ZrRhGe2 (Pbam): calculated and measured properties

### Volume
| source | value | notes |
|---|---|---|
| r2SCAN | 16.46 Å³/atom | calculated |
| measured | 16.56 Å³/atom | diffraction |